Task: estimate the GGA-PBEsol result for LaCrO4 (space group I4_1/a, #88).
Answer: computed band gap E_g 0.00 eV

Task: estimate the r²SCAN result for TaMnRu2 (space group P4/mmm, #123) (remark: without LO-TO splitting).
Answer: maximum zone-center phonon frequency (no LO-TO splitting) 260 cm^-1

Q: What does r²SCAN give for ordered Ga0.6Al0.4As0.2Sb0.8 (space group Imm2, #44) (uniaxial strain ε = -0.75% along [010])?
A: The lowest zone-centre optic mode frequency (negative when imaginary) is 48.52 cm^-1.

Q: What does GGA-PBEsol give for chalcopyrite ZnSnAs2 (space group I-42d) (+1% biaxial strain in the (001) plane) (remark: without LO-TO splitting)?
A: The maximum zone-center phonon frequency (no LO-TO splitting) is 233 cm^-1.

Q: What does r²SCAN give for Y2CuIn (space group Fm-3m, #225) (remark: without LO-TO splitting)?
A: The maximum zone-center phonon frequency (no LO-TO splitting) is 153 cm^-1.

Task: estimate the GGA-PBEsol result for LuH2S2Cl (space group P21/m).
Answer: average volume per atom 17.2 A^3/atom

Task: estimate the HSE03 result for C54 TiGe2 ((001) biaxial strain, ε = -0.5%).
Answer: lowest zone-centre optic mode frequency (negative when imaginary) 96.95 cm^-1

Q: What does GGA-PBEsol give for HfNb3C2P2 (space group P3m1, #156)?
A: The bulk modulus B is 231 GPa.

Task: estimate the HSE result for SrB2PtO6 (space group R-3, #148) ((11-20) biaxial strain, ε = +2%).
Answer: computed band gap E_g 3.93 eV

Q: What does DFT-LDA give for PbSiGe6 (space group I-4, #82)?
A: The density of states N(E) averaged over approximately E_F ± 0.4 eV is 0.071 states/eV per atom, the Voigt–Reuss–Hill shear modulus is 48.09 GPa, the Young's modulus (Voigt–Reuss–Hill average) is 116.5 GPa, the highest zone-center phonon frequency of the computed cell is 368.3 cm^-1, the Poisson's ratio ν_H in the Hill approximation is 0.211 and the polycrystalline longitudinal sound velocity is 4.669 km/s.

Q: What does MACE-MPA-0 (machine-learned potential) give for FeB (space group Cmcm, #63) ((001) biaxial strain, ε = +1.2%) (remark: without LO-TO splitting)?
A: The maximum zone-center phonon frequency (no LO-TO splitting) is 725 cm^-1.

Q: What does HSE06+D3(BJ) give for Zr3S5Se (space group Cm) (on the lattice of Sn3S5Se)?
A: The computed band gap E_g is 1.32 eV.

Q: What does rVV10 give for Si (space group Cmcm, #63)?
A: The average volume per atom is 15.7 A^3/atom.
Measurements on Si (Fd-3m) find a volume of 20.02 Å³/atom (298 K, diffraction).

Task: estimate the PBEsol+D3(BJ) result for CaCu4Cd (space group F-43m, #216).
Answer: average volume per atom 14.4 A^3/atom

Q: What does r²SCAN give for SrH2PbO2Cl2 (space group Cm, #8)?
A: The average volume per atom is 17.8 A^3/atom.

Task: estimate the r²SCAN result for TiNi5 (space group Cmmm) (-2% uniaxial strain along [001]) (remark: without LO-TO splitting).
Answer: maximum zone-center phonon frequency (no LO-TO splitting) 287 cm^-1

Task: estimate the rev-vdW-DF2 result for Ta2Nb3 (space group Fmmm).
Answer: formation energy 0.00 eV/atom

Task: estimate the PET-OMAD-S+D3(BJ) (machine-learned potential) result for CsRb2Au3Bi2 (space group R-3m, #166).
Answer: lowest zone-centre optic mode frequency (negative when imaginary) 32.70 cm^-1

Q: What does DFT-LDA give for Cu4Ni2Sn3Sb3 (space group R32, #155) ((11-20) biaxial strain, ε = +1%)?
A: The average volume per atom is 17.7 A^3/atom.

Task: estimate the HSE result for tetragonal zircon BiVO4 (space group I4_1/amd, #141).
Answer: computed smallest direct gap 3.765 eV

Task: estimate the GGA-PBEsol result for NbRuRhPt (space group Pmmm, #47) (fixed MoRuRhPt cell).
Answer: density of states N(E) averaged over approximately E_F ± 0.2 eV 0.508 states/eV per atom, average electron speed at the Fermi level 5.438 10⁵ m/s, free-carrier plasma energy averaged over all directions 5.661 eV and direction-averaged ρλ 9.846 10⁻¹⁶ Ω m²

Q: What does r²SCAN give for HgAl2 (space group Fm-3m, #225)?
A: The mass density is 6.968 g/cm3, the ⟨d_NN⟩ is 2.701 angstrom, the unit-cell edge length a is 6.237 angstrom and the ⟨d_NN⟩ (Hg site, 8-fold coordination) is 2.701 angstrom.

Q: What does GGA-PBEsol give for ZrTiSi (space group P4/nmm, #129)?
A: The density of states N(E) averaged over approximately E_F ± 0.2 eV is 0.849 states/eV per atom, the Voigt–Reuss–Hill shear modulus is 67.50 GPa, the Young's modulus (Voigt–Reuss–Hill average) is 174.8 GPa, the free-carrier plasma energy averaged over all directions is 3.717 eV, the Drude ħω_p (ab-plane component) is 4.089 eV and the intraband plasma frequency ω_p (E ∥ c) is 2.831 eV.

Task: estimate the HSE result for ordered Cd0.25Zn0.25Hg0.5S0.25Te0.75 (space group Amm2, #38) ((001) biaxial strain, ε = -2.4%).
Answer: average volume per atom 30.6 A^3/atom